BaRhO6Br (No. 149) was studied in TASK, where its direction-averaged hole mass mh (harmonic mean) equals 2.349 m_0.

Within HSE06+D3(BJ), Hf2ZrSe3Te3 (No. 156) (lattice fixed to that of Hf2TiSe3Te3) is found to have a computed band-gap energy of 0.00 eV.

Within HSE06+D3, Ga4Al4Se7S (No. 156) ((0001)-plane biaxial strain: +1.5%) is found to have a computed band-gap energy of 1.68 eV.

C5H5ClIAs (No. 11) was studied in HSE06+D3(BJ) (remark: doubtful: it includes the strain energy of another functional's geometry), where its ΔHf equals 0.06 eV atom⁻¹.

Within AM05, Ti2NiZn5 (No. 139) ((110)-plane biaxial strain: +1%) is found to have a density of electronic states g(E) within roughly 0.2 eV on either side of the Fermi level of 0.683 states/eV per atom.

gamma-MnS (P63mc) (at 2 GPa) was studied in mBEEF (remark: not the ground state), where its volume per atom equals 22.0 A^3/atom. Experimentally, MnS (F-43m) at ambient pressure has a volume of 21.95 Å³/atom (diffraction).

Hf4Co2NiPd (Pmm2) was studied in r2SCAN, where its lattice parameter a equals 3.213 Å, its lattice parameter b equals 4.147 Å, its length of lattice vector c equals 19.59 Å, its theoretical density equals 12.69 g/cm3 and its average nearest-neighbor distance equals 2.623 Å.

Within LDA, Fe3Co4Ga2 (No. 164) is found to have a magnetic moment of 1.36 μB/atom.

CaO2 (I4/mmm) (at 8 GPa) was studied in SevenNet-0 (machine-learned potential), where its volume per atom equals 11.4 A^3/atom.

Within LDA, C8H6N2S6 (No. 14) (at 2 GPa) is found to have a computed lowest direct bandgap of 0.522 eV.

O1-NiO2 (P-3m1) (-1.6% uniaxial strain along [1-100]) was studied in r2SCAN+D3(BJ), where its volume per atom equals 9.7 A^3/atom.

Within GFN1-xTB (tight binding), CV2 (No. 164) (uniaxial strain ε = -1.2% along [0001]) is found to have a volume per atom of 10.7 A^3/atom. In experiments on unstrained CV2 (Pbcn), the volume is 10.99 Å³/atom (diffraction).

Within SCAN+rVV10, ZrMnPt2 (No. 123) is found to have a density of electronic states g(E) within roughly 0.2 eV on either side of the Fermi level of 0.531 states/eV per atom, a mean Fermi speed of 3.895 10⁵ m/s, a spin polarization around the Fermi energy of -78.93 % and a largest on-site spin moment of 3.404 μB.

Within PET-OMAD-S (machine-learned potential), BeSnPSb (No. 9) (lattice fixed to that of BeSnPAs) is found to have a Hill shear modulus of 35.71 GPa, a polycrystalline Young's modulus (Hill) of 95.44 GPa, a ν (Hill average) of 0.336, a longitudinal wave velocity of the polycrystalline aggregate of 5.067 km s⁻¹, a transverse sound velocity vt of the polycrystalline aggregate of 2.517 km s⁻¹ and a Debye temperature from elastic wave velocities of 306.5 K.

BaSrCu2O8 (No. 1) was studied in r2SCAN (remark: doubtful), where its direction-averaged hole mass mh (harmonic mean) equals 2.815 m_0.

MgScNO (Pbcm) (at 4.5 GPa) was studied in DD-r2SCANH, where its computed lowest direct bandgap equals 3.358 eV.

CoNiSi (P63/mmc) was studied in r2SCAN, where its density of electronic states g(E) within roughly 0.2 eV on either side of the Fermi level equals 0.697 states/eV per atom.

TaMoCo4 (No. 164) was studied in PET-OMat-S (machine-learned potential), where its single-crystal elastic constant C44 equals 87.12 GPa, its ν (Hill average) equals 0.287, its longitudinal wave velocity of the polycrystalline aggregate equals 5.503 km s⁻¹, its transverse sound velocity vt of the polycrystalline aggregate equals 3.008 km s⁻¹ and its Debye temperature from elastic wave velocities equals 432.2 K.

Within rVV10, W3ZrS6Te2 (Imm2) (+2% uniaxial strain along [001]) is found to have a density of electronic states g(E) within roughly 0.4 eV on either side of the Fermi level of 0.435 states/eV per atom, an energy difference ΔE with respect to the unstrained lattice of 3.726 meV atom⁻¹ and a uniaxial stress σ (positive in tension) of 2.772 GPa.

Within r2SCAN+SOC, RbYbBr3 (No. 221) is found to have a ΔHf of -2.38 eV atom⁻¹.

Within MACE-MPA-0 (machine-learned potential), TiPt2Al5 (No. 139) is found to have a single-crystal elastic constant C44 of 58.62 GPa, a ν (Hill average) of 0.284, a longitudinal wave velocity of the polycrystalline aggregate of 4.949 km s⁻¹, a transverse sound velocity vt of the polycrystalline aggregate of 2.717 km s⁻¹ and a Debye temperature from elastic wave velocities of 363.2 K.

Cr5Ga2C3 (R-3m) was studied in SG4, where its volume per atom equals 10.3 A^3/atom.

Cs2WF5 (P4/mmm) was studied in PBEsol, where its volume per atom equals 21.8 A^3/atom.

Hg2Al2SeTe3 (No. 5) was studied in PBEsol+D3, where its density of electronic states g(E) within roughly 0.2 eV on either side of the Fermi level equals 0.439 states/eV per atom.

Within SCAN, γ-molybdenum monocarbide ((0001)-plane biaxial strain: +1.5%) is found to have a density of electronic states g(E) within roughly 0.2 eV on either side of the Fermi level of 0.205 states/eV per atom, a mean Fermi speed of 5.736 10⁵ m/s, an energy difference ΔE with respect to the unstrained lattice of 9.958 meV atom⁻¹ and an average in-plane stress (tensile positive) of 11.29 GPa.

Within r2SCAN, Ta2Au3 (No. 139) (uniaxial strain ε = +2% along [100]) (remark: doubtful) is found to have an energy difference ΔE with respect to the unstrained lattice of 4.771 meV atom⁻¹.

Within HSE06, Cr2BiTe6 (No. 162) is found to have a computed band-gap energy of 0.00 eV.

Al2PbZrO6 (No. 146) was studied in r2SCAN, where its strong-absorption onset (α = 10 μm⁻¹) equals 3.971 eV, its reflectance R at λ = 589 nm equals 14.97 %, its RI at 589 nm equals 2.262, its optical constant k at λ = 589 nm equals 0.000, its RI at 193 nm equals 2.644 and its optical constant k at λ = 193 nm equals 0.981.

gallium(II) sulfide (No. 166) (at 2 GPa) was studied in HSE06+D3, where its conduction-band effective mass equals 0.45 m_0.

Within PET-OMAD-S (machine-learned potential), NbVO5 (No. 9) (uniaxial strain ∥ [010]: +3%, transverse dimensions constant) is found to have an energy difference ΔE with respect to the unstrained lattice of 5.487 meV atom⁻¹ and a uniaxial stress σ (positive in tension) of 5.107 GPa.

LuZrNO2 (No. 74) was studied in HSE06, where its strong-absorption onset (α = 10 μm⁻¹) equals 3.458 eV, its reflectance R at λ = 589 nm equals 19.41 %, its RI at 589 nm equals 2.572, its optical constant k at λ = 589 nm equals 0.085, its RI at 193 nm equals 2.243 and its optical constant k at λ = 193 nm equals 0.989.

Within r2SCAN, Pt2In (No. 194) (at 10 GPa) is found to have a volume per atom of 16.1 A^3/atom.